Computed values

PBE gives NaAuO2 (space group C2/m) a minimum optical phonon frequency ω_min at the Γ point (imaginary modes negative) of 101.4 cm-1.

PET-OMat-S (machine-learned potential) predicts that Heusler TaRu2Al (space group Fm-3m) (at 5 GPa) has a minimum optical phonon frequency ω_min at the Γ point (imaginary modes negative) of 176.8 cm-1.

PBEsol gives alpha-Na2MoO4 a minimum optical phonon frequency ω_min at the Γ point (imaginary modes negative) of 113.2 cm-1, an average electronic part of the relative permittivity of 2.940, an isotropically averaged refractive index n(λ → ∞) of 1.715 and an extraordinary minus ordinary refractive index of 0.000. Experimentally, it has a refractive index of 1.714 (powder, at 589 nm, grain immersion).

PBEsol gives Mg2HfNbO6 (space group P4/mmm) a minimum optical phonon frequency ω_min at the Γ point (imaginary modes negative) of -239.6 cm-1.

PET-MAD-S 1.6 (machine-learned potential) predicts that PbZrO3 (space group P4mm) ((001) in-plane biaxial strain of +1%) has a minimum optical phonon frequency ω_min at the Γ point (imaginary modes negative) of -69.28 cm-1.

PBE predicts that wurtzite ZnS (space group P6_3mc) has a minimum optical phonon frequency ω_min at the Γ point (imaginary modes negative) of 66.98 cm-1.

MACE-MPA-0+D3(BJ) (machine-learned potential) predicts that PTaO4 (space group Cmmm) has a minimum optical phonon frequency ω_min at the Γ point (imaginary modes negative) of -177.3 cm-1.

PET-OMAD-S (machine-learned potential) predicts that an ultrathin sheet of SbInSe2Te has a minimum optical phonon frequency ω_min at the Γ point (imaginary modes negative) of 33.46 cm-1.

SevenNet-0 (machine-learned potential) predicts that CdPbSSe (space group R3m) has a minimum optical phonon frequency ω_min at the Γ point (imaginary modes negative) of 50.31 cm-1.

PBEsol gives BaSrHfTiO6 (space group F-43m) ((001) in-plane biaxial strain of -1.5%) a minimum optical phonon frequency ω_min at the Γ point (imaginary modes negative) of -110.6 cm-1, an average electronic part of the relative permittivity of 5.371, an isotropically averaged refractive index n(λ → ∞) of 2.318 and an extraordinary minus ordinary refractive index of -0.017.

r²SCAN+D3(BJ) predicts that CO2 (space group P6_222) has a minimum optical phonon frequency ω_min at the Γ point (imaginary modes negative) of -263.5 cm-1, an average electronic part of the relative permittivity of 3.155, an isotropically averaged refractive index n(λ → ∞) of 1.776 and an extraordinary minus ordinary refractive index of 0.002. Experiment gives CO2 (cubic) a refractive index of 1.4 (at 589 nm, solid CO2).

PBEsol predicts that MgZn2O3 (space group P3m1) has a minimum optical phonon frequency ω_min at the Γ point (imaginary modes negative) of 61.55 cm-1.

SevenNet-l3i5 (machine-learned potential) predicts that Sc2YLuO6 (space group P3m1) has a minimum optical phonon frequency ω_min at the Γ point (imaginary modes negative) of 69.79 cm-1.

r2SCAN predicts that ThRh2 (space group P6_3/mmc) (at 4.5 GPa) has a minimum optical phonon frequency ω_min at the Γ point (imaginary modes negative) of 64.48 cm-1.

WC gives RbLaS2 (space group R-3m) (under biaxial strain of +2% in the (0001) plane, other dimensions fixed) a minimum optical phonon frequency ω_min at the Γ point (imaginary modes negative) of 63.31 cm-1.

PBEsol gives LiScS2 (space group R-3m) ((0001) in-plane biaxial strain of -2%) a minimum optical phonon frequency ω_min at the Γ point (imaginary modes negative) of 202.0 cm-1 and an average electronic part of the relative permittivity of 7.387.

MACE-MPA-0 (machine-learned potential) predicts that YSc2Al2Sb5 (space group R3m) has a minimum optical phonon frequency ω_min at the Γ point (imaginary modes negative) of 42.18 cm-1.

PET-OMAD-S (machine-learned potential) predicts that purple plague (Al2Au) (space group Fm-3m) has a minimum optical phonon frequency ω_min at the Γ point (imaginary modes negative) of 221.5 cm-1.

PBE predicts that NaCl-type SrTe ((001) in-plane biaxial strain of +3%) has a minimum optical phonon frequency ω_min at the Γ point (imaginary modes negative) of 86.35 cm-1 and an average electronic part of the relative permittivity of 5.823.

PET-OMat-S (machine-learned potential) gives TiWN (space group P3m1) a minimum optical phonon frequency ω_min at the Γ point (imaginary modes negative) of 145.9 cm-1.

rigid-ion Morse (force field) gives TiSiO4 (space group Cmmm) (-1% biaxial strain in the (001) plane) a minimum optical phonon frequency ω_min at the Γ point (imaginary modes negative) of -63.59 cm-1.

SevenNet-l3i5 (machine-learned potential) gives HfSi5Ge6 (space group Cm) a minimum optical phonon frequency ω_min at the Γ point (imaginary modes negative) of 53.13 cm-1.

PBE gives LaCl3 (space group P6_3/m) (lattice parameters set to LaBr3 values) a minimum optical phonon frequency ω_min at the Γ point (imaginary modes negative) of 46.33 cm-1.

LDA gives ZrTe2 (space group P-3m1) (-1% biaxial strain in the (0001) plane) a minimum optical phonon frequency ω_min at the Γ point (imaginary modes negative) of 103.8 cm-1.

LDA gives GaAlP2 (space group P3m1) a minimum optical phonon frequency ω_min at the Γ point (imaginary modes negative) of 67.10 cm-1.

PBEsol gives SrLaGaO4 (space group I4mm) (-1% uniaxial deformation along [110]) a minimum optical phonon frequency ω_min at the Γ point (imaginary modes negative) of 90.49 cm-1, an average electronic part of the relative permittivity of 4.522 and an isotropically averaged refractive index n(λ → ∞) of 2.127. When unstrained SrLaGaO4 (tetragonal, I4/mmm) is measured, the electronic permittivity is 4.54 (along a, infrared reflectance). When unstrained SrLaGaO4 (alloy, I4/mmm) is measured, the refractive index is 2.0189 (in the basal plane, ellipsometry at 488 nm).

PET-MAD-S 1.6 (machine-learned potential) gives MgSnN2 (space group R3m) (lattice parameters set to MgGeN2 values) a minimum optical phonon frequency ω_min at the Γ point (imaginary modes negative) of 97.10 cm-1.

r2SCAN gives zinc blende InAs (space group F-43m) ((110) in-plane biaxial strain of +1.5%) a minimum optical phonon frequency ω_min at the Γ point (imaginary modes negative) of 202.3 cm-1.

PBEsol gives anatase-type ZrO2 a minimum optical phonon frequency ω_min at the Γ point (imaginary modes negative) of 123.1 cm-1, an average electronic part of the relative permittivity of 4.476, an isotropically averaged refractive index n(λ → ∞) of 2.116 and an extraordinary minus ordinary refractive index of -0.048. In the lab, ZrO2 (baddeleyite, P21/c) shows a size of the birefringence of 0.07 (single crystal, at 589 nm). In the lab, ZrO2 (phase not stated) shows an electronic permittivity of 4.8 (from refractive index squared) and a refractive index of 2.19 (average index).

PET-OMAD-S (machine-learned potential) gives Ti3Nb2N5 (space group R-3m) a minimum optical phonon frequency ω_min at the Γ point (imaginary modes negative) of 113.8 cm-1.

AM05 predicts that rock salt ZrN (space group Fm-3m) (under biaxial strain of +1.5% in the (001) plane, other dimensions fixed) has a minimum optical phonon frequency ω_min at the Γ point (imaginary modes negative) of 458.4 cm-1.

PBEsol gives TlInI2 (space group P4/mmm) a minimum optical phonon frequency ω_min at the Γ point (imaginary modes negative) of 17.68 cm-1.